## Rh2NiIn4 (space group I4/mmm)
HSE06 results
DOS within ~0.2 eV of E_F: 0.343 states/eV per atom

## hexagonal Sb2Te (space group P-3m1), +1.5% biaxial strain in the (10-10) plane
r2SCAN+D4 results
DOS within ~0.2 eV of E_F: 0.067 states/eV per atom

## BaZn2GaSn (space group I4mm)
LDA results
DOS within ~0.2 eV of E_F: 0.341 states/eV per atom

## hexagonal Sc2Si (space group P6_3/mmc, no. 194)
HSE06 results
DOS within ~0.2 eV of E_F: 0.904 states/eV per atom

## Mo, +1.6% biaxial strain in the (110) plane, other dimensions held
r²SCAN results
DOS within ~0.2 eV of E_F: 0.578 states/eV per atom
mean Fermi speed: 8.010 10⁵ m/s
orientationally averaged unscreened plasma frequency: 8.339 eV
orientation-averaged ρλ product: 6.516 10⁻¹⁶ Ω m²
strain-induced change in total energy: 14.78 meV per atom
mean in-plane stress σ_∥ (positive = tensile): 9.163 GPa
experiment: Mo (Im-3m): product of resistivity and mean free path 6.2 10⁻¹⁶ Ω m² (film, 295 K, by Fuchs' model, Fuchs-Sondheimer fit of resistivity against thickness); unstrained Mo (Im-3m): plasma energy 7.46 eV (Drude fit by eye to infrared optical constants)

## orthorhombic AlBAsSb (space group Pmm2, no. 25), +1% biaxial strain in the (001) plane
vdW-DF-cx results
DOS within ~0.2 eV of E_F: 0.050 states/eV per atom

## BaSi2 (space group P6/mmm), -1% biaxial strain in the (11-20) plane
M06-SX results
DOS within ~0.2 eV of E_F: 0.438 states/eV per atom
mean Fermi speed: 8.544 10⁵ m/s
strain-induced change in total energy: 1.293 meV per atom
mean in-plane stress σ_∥ (positive = tensile): -0.862 GPa

## orthorhombic MoPd5 (space group Cmmm, no. 65)
PBEsol results
DOS within ~0.2 eV of E_F: 0.885 states/eV per atom
VRH shear modulus G: 91.07 GPa
modulus of elasticity (Hill average): 240.2 GPa
Poisson's ratio from the Hill-averaged bulk and shear moduli: 0.319
longitudinal wave speed c_L in a polycrystal: 5.360 km/s
transverse sound velocity v_t of the polycrystalline aggregate: 2.764 km/s

## tetragonal LaNi5Al2 (space group I4/mmm, no. 139)
LDA results
DOS within ~0.2 eV of E_F: 0.420 states/eV per atom

## bcc Ta, -0.5% biaxial strain in the (111) plane
optB86b-vdW results
DOS within ~0.2 eV of E_F: 1.359 states/eV per atom
mean Fermi speed: 5.941 10⁵ m/s
orientationally averaged unscreened plasma frequency: 8.985 eV
unscreened plasma energy in the basal plane: 8.988 eV
bare c-axis plasma frequency ω_p,c: 8.981 eV
orientation-averaged ρλ product: 4.170 10⁻¹⁶ Ω m²
experiment: unstrained Ta (Im-3m): plasma energy 6.2 eV, plasma energy 7.2 eV (295 K, Drude fit)

## orthorhombic La2NiSb (space group Amm2, no. 38), on the lattice of Sc2NiSb
r²SCAN results
DOS within ~0.2 eV of E_F: 0.677 states/eV per atom
mean Fermi speed: 3.889 10⁵ m/s

## BaNbCuAs2 (space group I-4m2)
AM05 results
DOS within ~0.2 eV of E_F: 0.732 states/eV per atom